{"compound": "rhombohedral SnNaP", "space_group": "R3m", "method": "DFT-LDA", "V/N [Å3/atom]": 25}
{"compound": "MgCdSTe", "space_group": "R3m", "method": "DFT-LDA", "V/N [Å3/atom]": 28}
{"compound": "tetragonal NbAgRb₂O₄", "space_group": "I-4", "method": "DFT (PBEsol)", "V/N [Å3/atom]": 19}
{"compound": "tetragonal MgNa₂SbH", "space_group": "P4/mmm", "method": "DFT-LDA", "V/N [Å3/atom]": 18}
{"compound": "rhombohedral AgKN₂S₆", "space_group": "R3m", "method": "PET-OMat-S (machine-learned potential)", "V/N [Å3/atom]": 23}
{"compound": "monoclinic BaGe₂P₂", "space_group": "C2/m", "method": "rVV10", "V/N [Å3/atom]": 25, "experiment": "BaGe2P2 (P42mc): volume 24.66 Å³/atom (diffraction)"}
{"compound": "tetragonal GaVZr", "space_group": "P4/nmm", "method": "DFT (PBEsol)", "V/N [Å3/atom]": 17}
{"compound": "trigonal SnLiCsBr₆", "space_group": "P312", "method": "hybrid DFT (HSE06)", "V/N [Å3/atom]": 39}
{"compound": "rhombohedral Zn₂Mg₂BeTe₅", "space_group": "R3m", "method": "PET-OMat-S (machine-learned potential)", "V/N [Å3/atom]": 30}
{"compound": "TaAu", "space_group": "P4/nmm", "method": "DFT (r2SCAN)", "V/N [Å3/atom]": 18}
{"compound": "tetragonal Ga₂MgSc₃", "space_group": "P4/mmm", "method": "r2SCAN+D3(BJ)", "V/N [Å3/atom]": 20}
{"compound": "triclinic Ag₄S₃O₃", "space_group": "P1", "method": "DFT (PBEsol)", "V/N [Å3/atom]": 16}
{"compound": "monoclinic ordered In₂Se₁.₅S₁.₅", "space_group": "Cm", "method": "r2SCAN+D3(BJ)-ATM", "V/N [Å3/atom]": 25}
{"compound": "monoclinic ordered Zn₀.₄Hg₀.₆S₀.₂Te₀.₈", "space_group": "Cm", "method": "Stillinger-Weber (force field)", "V/N [Å3/atom]": 30}
{"compound": "orthorhombic AuKNaP", "space_group": "Ama2", "method": "DFT-LDA", "V/N [Å3/atom]": 23}
{"compound": "cubic InCoFeTi", "space_group": "F-43m", "method": "DFT-LDA", "V/N [Å3/atom]": 13}
{"compound": "tetragonal ZnLa₂Ca", "space_group": "P4/mmm", "system": "-1.6% isotropic strain within the (100) plane", "method": "PET-OMat-S (machine-learned potential)", "V/N [Å3/atom]": 33}
{"compound": "orthorhombic palladium ditelluride (PdTe₂)", "space_group": "Pnnm", "method": "optB88-vdW", "V/N [Å3/atom]": 27, "experiment": "PdTe2 (P-3m1): volume 23.90 Å³/atom (113 K, diffraction)"}
{"compound": "Ge3Se4O2", "space_group": "P1", "method": "DFT (PBEsol)", "V/N [Å3/atom]": 23}
{"compound": "RbAg2AuS2", "space_group": "C2/m", "system": "-1.6% biaxial strain in the (010) plane", "method": "PET-OMat-S (machine-learned potential)", "V/N [Å3/atom]": 30}
{"compound": "hexagonal Ta₃ZnB₈", "space_group": "P6/mmm", "method": "DFT (PBEsol)", "V/N [Å3/atom]": 9}
{"compound": "tetragonal TiZr₄ScSi₄", "space_group": "P4/m", "method": "MS1", "V/N [Å3/atom]": 18}
{"compound": "monoclinic ordered Hf₀.₇₅Ti₀.₂₅NBr", "space_group": "Pm", "method": "HSE06+D3(BJ)", "V/N [Å3/atom]": 17}
{"compound": "triclinic KB₃S₅", "space_group": "P1", "method": "DFT (PBEsol)", "V/N [Å3/atom]": 20}
{"compound": "cubic Ni₃Au", "space_group": "Pm-3m", "method": "AM05", "V/N [Å3/atom]": 12}
{"compound": "monoclinic gallium selenide (GaSe)", "space_group": "C2/m", "method": "rVV10", "V/N [Å3/atom]": 26, "experiment": "GaSe (P63/mmc): volume 24.13 Å³/atom (diffraction)"}
{"compound": "tetragonal RhRuZr₄", "space_group": "P4/mmm", "method": "vdW-DF3-opt2", "V/N [Å3/atom]": 19}
{"compound": "rhombohedral lanthanum fluorosulfide (LaSF)", "space_group": "R-3m", "method": "AM05", "V/N [Å3/atom]": 23, "experiment": "LaSF (P4/nmm): volume 18.96 Å³/atom (diffraction)"}
{"compound": "TeO3", "space_group": "R-3c", "method": "TM", "V/N [Å3/atom]": 11, "experiment": "volume 11.35 Å³/atom (diffraction)"}
{"compound": "Z phase (CrTaN)", "system": "+0.75% isotropic strain within the (001) plane", "method": "AM05", "V/N [Å3/atom]": 11}
{"compound": "MoNiGa", "space_group": "I4mm", "method": "MACE-MPA-0 (machine-learned potential)", "V/N [Å3/atom]": 13}
{"compound": "CaSc2ZrO6", "space_group": "R3", "method": "PET-MAD-S 1.6 (machine-learned potential)", "V/N [Å3/atom]": 12}